Simulation summary

Within DFT (LDA), tetragonal Tl2SeI4 (I4/mmm, No. 139) is found to have a cell volume per atom of 37 Å³ per atom.
rutile-type ZrO2 (P = 2 GPa) was studied in SCAN, where its cell volume per atom equals 13 Å³ per atom. In experiments on ZrO2 (P21/c) at ambient pressure, the volume is 11.74 Å³/atom (diffraction).
Within DFT-r2SCAN, rhombohedral AlAgS2 (R3m, No. 160) is found to have a cell volume per atom of 18 Å³ per atom. Measurements on AlAgS2 (P3m1) find a volume of 18.14 Å³/atom (diffraction).
In2BiP (P-4m2) was studied in PET-OMAD-S (machine-learned potential), where its cell volume per atom equals 31 Å³ per atom.
orthorhombic Hg2Cd3S4Te (Imm2, No. 44) was studied in N12, where its cell volume per atom equals 27 Å³ per atom.
Within DFT-r2SCAN, tetragonal NaRbTe (P4/nmm, No. 129) is found to have a cell volume per atom of 38 Å³ per atom.
Within PET-OMat-S (machine-learned potential), tetragonal CoCuP (P4/nmm, No. 129) is found to have a cell volume per atom of 12 Å³ per atom.
orthorhombic Zn2CdMg2Se5 (Imm2, No. 44) was studied in DFT-PBEsol, where its cell volume per atom equals 25 Å³ per atom.
Within DFT-HSE06, hexagonal SiSn (P6_3mc, No. 186) (under biaxial strain of +1% in the (0001) plane) is found to have a cell volume per atom of 28 Å³ per atom.
Within vdW-DF2, orthorhombic AgNCO (Cmcm, No. 63) (remark: doubtful: it relaxed to a cell whose proportions differ from the given one's by over 8%) is found to have a cell volume per atom of 17 Å³ per atom.
Within rVV10, 2H beta-GaSe (uniaxial strain ε = +0.75% along [1-100]) is found to have a cell volume per atom of 26 Å³ per atom. Experimentally, unstrained GaSe (P63/mmc) has a volume of 24.13 Å³/atom (diffraction).
Within DFT (LDA), monoclinic SnSi4Ge2C (Cm, No. 8) (under biaxial strain of -4.5% in the (001) plane) is found to have a cell volume per atom of 18 Å³ per atom.
HgTe (F-43m) was studied in Stillinger-Weber (force field), where its cell volume per atom equals 34 Å³ per atom. Experimentally, it has a volume of 34.01 Å³/atom (diffraction).
Within DFT-r2SCAN, trigonal MgLiNaTe2 (P3m1, No. 156) is found to have a cell volume per atom of 28 Å³ per atom.
Zn3Al (I4/mmm) was studied in DFT-PBEsol, where its cell volume per atom equals 15 Å³ per atom.
orthorhombic Sr5Se4Te (Immm, No. 71) (uniaxial strain ε = +2.4% along [001]) was studied in PET-OMat-S (machine-learned potential), where its cell volume per atom equals 33 Å³ per atom.
Within DFT-r2SCAN, monoclinic Sn6VTa5 (C2/m, No. 12) is found to have a cell volume per atom of 23 Å³ per atom.
HfZrTi2N4 (Cmmm) was studied in DFT (LDA), where its cell volume per atom equals 10 Å³ per atom.
rhombohedral AlCuS2 (R-3m, No. 166) was studied in PET-OMAD-S (machine-learned potential), where its cell volume per atom equals 18 Å³ per atom. Experimentally, AlCuS2 (I-42d) has a volume of 18.57 Å³/atom (diffraction).
CdLaZnIn2 (I-4m2) was studied in r²SCAN+SOC, where its cell volume per atom equals 25 Å³ per atom.
cubic CoCaAgH6 (F-43m, No. 216) was studied in PET-OMat-S+D3(BJ) (machine-learned potential), where its cell volume per atom equals 8 Å³ per atom.
orthorhombic La2Br4ICl (Amm2, No. 38) (P = 1 GPa) was studied in PET-OMAD-S (machine-learned potential) (remark: doubtful: it relaxed to a cell whose proportions differ from the given one's by over 8%), where its cell volume per atom equals 32 Å³ per atom.
orthorhombic SnTaV2 (Cmcm, No. 63) (under biaxial strain of -2.25% in the (001) plane) was studied in PET-OMat-S (machine-learned potential), where its cell volume per atom equals 16 Å³ per atom.
rhombohedral Nb2CSe2 (R-3m, No. 166) was studied in HSE06+D3(BJ), where its cell volume per atom equals 16 Å³ per atom.